Computed values

With RPBE, we obtain for a (11-1)-oriented Pd16B3 surface [C2/c, no. 15] a work function Φ of 4.68 eV. Calculations on NaGaP [C2/m] with hybrid DFT (HSE06) yield a mean atomic volume of 21.5 Å³ per atom. Calculations on HfFe6Ga6 [Immm, no. 71] with DFT (r2SCAN) yield a site magnetic moment (max.) of 2.53 μ_B, a saturation magnetic polarisation J_s of 0.90 T, a magnitude of the spin polarisation P at the Fermi energy of 42 % and a FM stabilisation energy against the most favourable competing order of 28 meV per magnetic atom. With a calculation of effective masses (r2SCAN on HSE06's structure, without spin-orbit coupling), we obtain for GaTaO3 [C2/m] an electron density-of-states effective mass of 1.23 m0, a hole density-of-states effective mass of 7.95 m0, an average effective mass of holes of 2.50 m0, a minimum energy separation to the next conduction band for states near the CBM of 0.22 eV, a smallest principal value of the conduction-band effective mass tensor of 0.71 m0 and a maximum directional electron effective mass of 1.93 m0. With DFT (r2SCAN), we obtain for the S_{i} defect in Ti3SiN2 [P63/mmc, no. 194] a M_tot(host cell + one S atom) − M_tot(host cell) of 0.00 μ_B. Calculations on AsTeSe [C2/m, no. 12] with DFT (r2SCAN) yield a magnetic moment of 0.00 μ_B/atom. With DFT (r2SCAN), we obtain for Sr2Cu2ZrS5 [C2/m, no. 12] a high-frequency dielectric constant of 7.83, a lowest zone-center optical phonon frequency of 59 cm^-1 and a highest zone-centre phonon wavenumber with the longitudinal-optical (LO) correction of 339 cm^-1. Calculations on CdSiN2 [Pna21, no. 33] with hybrid DFT (HSE06) yield a computed lowest direct bandgap of 3.34 eV. With hybrid DFT (HSE06), we obtain for K2V3O8 fresnoite a computed E_g of 2.88 eV. In experiments on it, the optical gap is 0.5 eV (in the basal plane, ab-plane reflectance with Kramers-Kronig analysis). With DFT (r2SCAN), we obtain for Ta8Al [R-3, no. 148] a magnetic moment of 0.00 μ_B/atom. Calculations on a neutral Mg vacancy in MgAuZn2 [Cmcm] with DFT (r2SCAN) yield a vacancy-induced change in total magnetic moment of 0.00 μ_B. Calculations on CaZrN2 [R-3m, no. 166] with DFT-LDA yield a magnetic moment of 0.00 μ_B/atom.